crystal  space group  system  method  remark  result  experimental value
Cd3Cu2O8Sn3  C2, monoclinic  tin-site silver (site 2 of 2), substitution level 1/6  r2SCAN+D3(BJ)  -  ΔE_sub 1.2 eV  -
MgO3Zn2  Imm2, orthorhombic  -  MACE-MPA-0+D3(BJ) (machine-learned potential)  -  formation energy from the elements -2.0 eV/atom  -
KLi4NbO5  P-1, triclinic  neutral oxygen vacancy (site 3 of 5), 44 atoms per supercell, pure elements as reference  DFT-r2SCAN  -  formation enthalpy 6.8 eV  -
LaAuAl3  I4mm  (100) surface, 8.7 Å film  vdW-DF-cx  -  work function Φ 3.8 eV  -
Hf5N6Zr(10-10) slab  P-62m, hexagonal  t_film = 4.7 Å  PET-MAD-S 1.6 (machine-learned potential)  -  specific surface energy 2.8 J/m^2  -
cadmium monosulfide (CdS)  P63/mmc, hexagonal  -  PET-OMAD-S (machine-learned potential)  -  atomic volume 20 Å³/atom  CdS (F-43m): volume 24.81 Å³/atom (diffraction)
HfO8Ti2Zr  P2, monoclinic  -  DFT-PBEsol  -  atomic volume 13 Å³/atom  -
SnSi3  I-42d  -  DFT-r2SCAN  doubtful: it includes the strain energy of another functional's geometry  formation energy from the elements 0.5 eV/atom  -
GST-124 (GeSb2Te4)  R3m, rhombohedral  -  r2SCAN+rVV10  doubtful: it includes the strain energy of another functional's geometry  formation energy from the elements -0.1 eV/atom  GeSb2Te4 (layered tetradymite-like, R-3m): formation enthalpy -79.14 kJ/mol (298 K, silver-saturated, extrapolated from 455-505 K, EMF of galvanic cells)
lanthanum dititanate pyrochlore  -  neutral titanium vacancy, 44-site supercell  DFT-PBEsol  -  net spin magnetization integrated over the cell 4 μB; largest on-site spin moment 0.375 μB  -
Heusler Co2SnTi  Fm-3m, cubic  cobalt-site zinc, substitution level 1/16  PET-OMat-S (machine-learned potential)  -  ΔE_sub 1.3 eV  -
Mg2STe  P4/mmm, tetragonal  -  DFT-PBEsol  -  volumetric mass density 3.957 g/cc; ⟨d_NN⟩ 2.782 Å; average distance d_avg from Te to the 6 nearest atoms 2.796 Å; average distance d_avg from S to the 6 nearest atoms 2.796 Å  -